- chalcopyrite ZnSnP₂ (I-42d): vdW-DF3-opt1 theoretical widest gap near the Fermi level 0.700 eV, theoretical gap between filled and empty levels 0.700 eV [expt.: band gap 1.45 eV (chalcopyrite)]
- GeSi3 (P-4m2): B3PW91 theoretical widest gap near the Fermi level 1.511 eV, theoretical gap between filled and empty levels 1.511 eV
- Ag₂InGaTe₄ (I-42m): HSE theoretical widest gap near the Fermi level 0.619 eV, theoretical gap between filled and empty levels 0.619 eV [expt.: AgGa0.5In0.5Te2 (alloy, I-42d): band gap 1.14 eV (film, optical absorption)]
- Sn₃PtS₆Se₂ (P3m1), neutral antisite Pt on the S sublattice (Pt_S) (site 2 of 6), 36-site supercell: HSE06+D3(BJ) theoretical widest gap near the Fermi level 1.448 eV, theoretical gap between filled and empty levels 1.448 eV
- monoclinic MnGeO₃, Ge-site Ga (Ga_Ge), 1/8 substitution: HSE (remark: not the ground state) theoretical widest gap near the Fermi level 1.082 eV, theoretical gap between filled and empty levels 0.765 eV, net spin moment of the cell 39 μB, largest spin moment on one atom 4.409 μB
- La₂O₃ (R-3c): r²SCAN theoretical widest gap near the Fermi level 4.219 eV, theoretical gap between filled and empty levels 4.219 eV [expt.: La2O3 (hexagonal, P-3m1): band gap 5.8 eV]
- cubic perovskite CsCdCl₃, neutral Cs vacancy (V_Cs), 35-site supercell: GGA-PBEsol theoretical widest gap near the Fermi level 1.704 eV, theoretical gap between filled and empty levels 0.000 eV [expt.: undoped CsCdCl3 (P63/mmc): optical gap 4.75 eV (optical absorption)]
- SrSnO3 (C2221): DD-PBE0 theoretical widest gap near the Fermi level 4.700 eV, theoretical gap between filled and empty levels 4.700 eV [expt.: SrSnO3 (orthorhombic, Pnma): optical gap 3.88 eV (powder, UV-Vis reflectance)]
- FrHO (Cmc2₁), O-site S (S_O), 12.5% S substitution: GGA-PBEsol theoretical widest gap near the Fermi level 2.189 eV, theoretical gap between filled and empty levels 2.189 eV
- β-TeO₃, Te-site Zn (Zn_Te), 1/8 substitution: GGA-PBEsol theoretical widest gap near the Fermi level 0.996 eV, theoretical gap between filled and empty levels 0.000 eV [expt.: undoped TeO3 (VF3-type rhombohedral (phase I, beta-TeO3), R-3c): band gap 3.25 eV (powder)]
- ScIn₄GaN₆ (P3), In-site Pb (Pb_In) (site 1 of 2), 1/12 substitution: HSE theoretical widest gap near the Fermi level 1.395 eV, theoretical gap between filled and empty levels 0.000 eV
- BaCuO₆I (P312), O-site S (S_O), 2.08% S substitution: DD-r2SCANH theoretical widest gap near the Fermi level 2.080 eV, theoretical gap between filled and empty levels 2.080 eV, net spin moment of the cell 14 μB, largest spin moment on one atom 1.112 μB
- AcScO3 (Imma), Sr substituting for Ac, 1 in 8: DFT-LDA (remark: doubtful: the moment doesn't fit the electron count, so bands are partly filled on this k-mesh) theoretical widest gap near the Fermi level 3.941 eV, theoretical gap between filled and empty levels 0.000 eV
- BaLa₂ZnS₅ (I4/mcm): revM06 theoretical widest gap near the Fermi level 3.746 eV, theoretical gap between filled and empty levels 3.746 eV
- YSc₅Ga₂N₈ (Cm), Ga-site Zn (Zn_Ga) (6-fold site), 1/6 substitution: vdW-DF3-opt1 theoretical widest gap near the Fermi level 0.679 eV, theoretical gap between filled and empty levels 0.000 eV
- TiCl₂, ultrathin sheet: HSE theoretical widest gap near the Fermi level 1.506 eV, theoretical gap between filled and empty levels 1.506 eV
- CuInTe2 (I-42d), W substituting for In, 1 in 8: DD-r2SCANH theoretical widest gap near the Fermi level 0.475 eV, theoretical gap between filled and empty levels 0.475 eV, net spin moment of the cell 1 μB, largest spin moment on one atom 0.752 μB [expt.: undoped CuInTe2 (I-42d): band gap 1.06 eV]
- xieite (FeCr₂O₄), neutral Cr vacancy (V_Cr), 42-site supercell: HSE theoretical widest gap near the Fermi level 0.806 eV, theoretical gap between filled and empty levels 0.686 eV, net spin moment of the cell 4 μB, largest spin moment on one atom 4.060 μB [expt.: undoped FeCr2O4 (Fddd): band gap 2.5 eV (single crystal, 10 K, optical conductivity onset from reflectivity)]
- alpha-GeTe (R3m): TASK theoretical widest gap near the Fermi level 0.876 eV, theoretical gap between filled and empty levels 0.876 eV [expt.: optical gap 0.8 eV (crystalline, approximate absorption edge, probably Burstein-shifted above the true gap)]
- orthorhombic ZnSiN₂, Zn-site In (In_Zn), 1/8 substitution: GGA-PBEsol theoretical widest gap near the Fermi level 2.818 eV, theoretical gap between filled and empty levels 0.000 eV
- Ba2ZrPdO6 (Fm-3m), neutral O vacancy, 40-atom cell: r²SCAN theoretical widest gap near the Fermi level 0.770 eV, theoretical gap between filled and empty levels 0.770 eV
- YSeF (P4/nmm), neutral Se vacancy (V_Se), 24-site supercell: MS-B86bl theoretical widest gap near the Fermi level 1.747 eV, theoretical gap between filled and empty levels 0.000 eV
- orthorhombic BaTiO₃, Ti-site Ir (Ir_Ti), 25% Ir substitution: HSE theoretical widest gap near the Fermi level 1.383 eV, theoretical gap between filled and empty levels 0.794 eV, net spin moment of the cell 1 μB, largest spin moment on one atom 0.548 μB [expt.: undoped BaTiO3 (P4mm): band gap 3.2 eV]
- Mg3Cd3S5Se (Pm): SCAN theoretical widest gap near the Fermi level 1.985 eV, theoretical gap between filled and empty levels 1.985 eV